First-principles data

r2SCAN+rVV10 predicts that the CsAsF6 (11-20) surface (space group R-3) has an EA (semi-local DFT) of 3.10 eV and an ionisation energy I at the semilocal level of 9.88 eV.

RPBE gives the (112) face of TaNb2Re intermetallic (space group Immm) a RPBE ΔE_ads(*H) of -0.81 eV, a RPBE ΔE_ads(*N) of -1.91 eV and a difference in energy of adsorption (H minus N) at the GGA-RPBE level of 1.10 eV.

r2SCAN+rVV10 predicts that Gd2Rh2Pb intermetallic (space group Immm) has a mass density of 11.10 g/cm3, a ΔE vs. competing phases of 41 meV per atom, an E_coh of 5.37 eV/atom and a total DOS at the Fermi energy of 0.71 per eV per atom.

r2SCAN+rVV10 gives sodium zinc gallium telluride (NaZn2GaTe4) (space group I-42m) a K0 of 41 GPa.

r2SCAN predicts that ordered Mg0.8Zn0.2S (space group I-4) has a K0 of 63 GPa.

r2SCAN predicts that bismuth cadmium vanadium oxide (BiCd2VO6) (space group Cmc2_1) has a calculated band gap of 2.8 eV. As measured, it has a band gap of 2.78 eV (powder, 295 K, diffuse reflectance).

r2SCAN predicts that interstitial N in YSc3O6 (space group Ia-3) has a binding energy Eb of one inserted N atom of -4.10 eV, a change in cell volume induced by one extra nitrogen atom of 7.3 Å^3 and a change in total magnetic moment of the cell on adding one N atom of 1 Bohr magnetons.

r2SCAN predicts that ordered ScSb0.5P0.5 (space group R-3m) has a shear modulus of 50 GPa and a modulus of elasticity of 126 GPa.

r2SCAN gives strontium gold fluoride (SrAu2F8) (space group I422) a cell volume per atom of 17 Å³ per atom.

r2SCAN predicts that SrPd6As4 (space group P-6m2) has a cell volume per atom of 17 Å³ per atom.

r2SCAN predicts that the (001) surface of Ho3Cu2Ga3 (space group Cmcm) has a *CO adsorption energy ΔE from r2SCAN of -2.83 eV.

HSE06 predicts that RbC3O3 (space group C2/m) has a calculated minimum direct band gap of 1.55 eV and a calculated band gap with SOC of 1.55 eV.

r2SCAN gives the (10-14) face of KBa intermetallic (space group R-3m) a specific surface energy of 0.2 J m⁻².

r2SCAN predicts that scandium silicide (Sc3Si) (space group Pm-3m) has a shear modulus of 51 GPa and a modulus of elasticity of 124 GPa.

HSE06 with spin-orbit coupling where it matters, averaged at 300 K, over all directions gives aluminum bismuth phosphide (Al27BiP26) (space group F-43m) (carriers: holes) an average effective mass of holes with the HSE06 hybrid functional of 0.71 m₀.

r2SCAN+DMFT at 600 K gives vanadium oxide (V3O5) (space group P2/c) (double counting: following, kelvin: 600) a proportion of states on the magnetic ions at the poorer edge of the DMFT band gap, defined as 0 if the gap is absent or set by a broad band of 46 %.